Calculated properties

Q: What does PBE give for PrYAl4 [F-43m, #216] (+2% biaxial strain in the (001) plane, other dimensions held)?
A: The magnetic moment is 0.4 μB per atom.

Task: estimate the r2SCAN result for MgCd2Zn3O6 [Cm, #8].
Answer: calculated smallest direct gap 0.955 eV

Task: estimate the r2SCAN result for Pb2TiSnO6 [I4mm, #107] (+1.6% biaxial strain in the (001) plane) (remark: doubtful).
Answer: hole mass (harmonic mean over directions) 0.708 m_e

Task: estimate the PBEsol result for Li5SbO5 [C2/m].
Answer: volume 10 Å³ per atom
In experiments on it, the volume is 9.64 Å³/atom (diffraction).

Task: estimate the HSE06@PBE result for HI [Cmc21, #36].
Answer: calculated smallest direct gap 4.783 eV

Q: What does MACE-MPA-0+D3(BJ) (machine-learned potential) give for ordered AlSe0.5S0.5 [P3m1, #156]?
A: The formation energy is -0.8 eV per atom.

Task: estimate the PBEsol result for VTaC2 [I41/amd, #141] (-2% uniaxial strain along [100]).
Answer: volume 10 Å³ per atom

Task: estimate the SCAN result for Ag2PbO2 [C2/c].
Answer: volume 17 Å³ per atom
Experiment gives it a volume of 17.30 Å³/atom (diffraction).

Task: estimate the PBEsol result for Sr2RuNbO6 [C2/m, #12] (-0.8% biaxial strain in the (001) plane).
Answer: lattice constant a 9.604 Å, lattice constant b 5.534 Å, lattice constant c 5.638 Å, density 6.298 g/cm³, mean distance to the nearest neighbour 2.095 Å and shortest distance from Sr to its first shell of neighbours 2.577 Å

Q: What does PBEsol give for ordered In0.5Al0.5P0.5As0.5 [P3m1, #156] (+0.5% biaxial strain in the (0001) plane)?
A: The energy relative to the unstrained cell is 0.542 meV/atom and the mean in-plane stress, positive in tension is 0.737 GPa.

Task: estimate the PBE result for SnSi2CGe2 [Imm2, #44] (+0.8% uniaxial strain along [010]).
Answer: volume 20 Å³ per atom

Task: estimate the PBE result for Li2PbTa2O7 [I4/mmm, #139].
Answer: formation energy -2.4 eV per atom

Q: What does SCAN give for In2GaAs3 [P63mc, #186] (remark: doubtful: it includes the strain energy of another functional's geometry)?
A: The formation energy is -0.3 eV per atom.

Task: estimate the PBE+D3(BJ) result for ordered SnS0.5Se1.5 [P3m1, #156] (+2% biaxial strain in the (0001) plane).
Answer: volume 25 Å³ per atom

Q: What does PBE+D4 give for ordered In0.5Al0.5As0.5Sb0.5 [Pmm2, #25] (+1% biaxial strain in the (001) plane)?
A: The lowest optical phonon at the zone centre (negative if imaginary) is 52.70 cm⁻¹.

Q: What does MACE-MPA-0 (machine-learned potential) give for Fe7Co5Ni2 [P2/m, #10] (-1% uniaxial strain along [001])?
A: The energy relative to the unstrained cell is 0.477 meV/atom and the uniaxial stress, positive in tension is -1.330 GPa.

Q: What does PBEsol give for ordered Mg0.625Cd0.375Se [P222, #16]?
A: The density is 4.208 g/cm³, the mean distance to the nearest neighbour is 2.582 Å, the lattice constant a is 5.973 Å, the lattice constant b is 6.003 Å, the lattice constant c is 12.00 Å and the mean distance from the Se site to its 4 nearest neighbours is 2.595 Å.

Q: What does PBE+D3(BJ) give for ordered InTe0.5Se0.25S0.25 [Pm, #6] (remark: without LO-TO splitting)?
A: The highest zone-center phonon is 262 cm⁻¹.

Task: estimate the PBE+U result for KNiMo2O8 [P-3m1].
Answer: formation energy -1.9 eV per atom

Q: What does SevenNet-l3i5 (machine-learned potential) give for ZnIn2Se2Te2 [C2, #5]?
A: The formation energy is -0.5 eV per atom.

Task: estimate the rev-vdW-DF2 result for wurtzite BP [P63mc, #186].
Answer: shear modulus (Hill average) 161.9 GPa, Young's modulus (Hill average) 365.1 GPa, energy relative to the P-6m2 structure -418.9 meV/atom, Poisson's ratio (Hill average) 0.128 and Vickers hardness (empirical estimate) 24.44 GPa
In the lab, BP (F-43m) shows a shear modulus of 136 GPa, a Young's modulus of 324 GPa, a Poisson's ratio of 0.19 and a Vickers hardness of 28 GPa (polycrystal, load 10 N, Vickers microhardness).

Task: estimate the PBE result for ordered GaP0.6As0.4 [R3m, #160] (-2.25% biaxial strain in the (0001) plane).
Answer: lattice constant a 3.871 Å, lattice constant c 48.98 Å, density 4.635 g/cm³, mean distance to the nearest neighbour 2.387 Å, shortest distance from Ga to its first shell of neighbours 2.373 Å and longest distance from Ga to its first shell of neighbours 2.478 Å

Q: What does PBE+D4 give for CdHgSTe [Pmm2]?
A: The shear modulus (Hill average) is 11.00 GPa, the Young's modulus (Hill average) is 30.61 GPa, the Poisson's ratio (Hill average) is 0.392, the longitudinal speed of sound in a polycrystal is 3.089 km/s, the transverse speed of sound in a polycrystal is 1.303 km/s and the elastic Debye temperature is 140.7 K.

Q: What does r²SCAN+D3(BJ) give for SiS2-type BeCl2 (+1% biaxial strain in the (100) plane) (remark: without LO-TO splitting)?
A: The highest zone-center phonon is 689 cm⁻¹.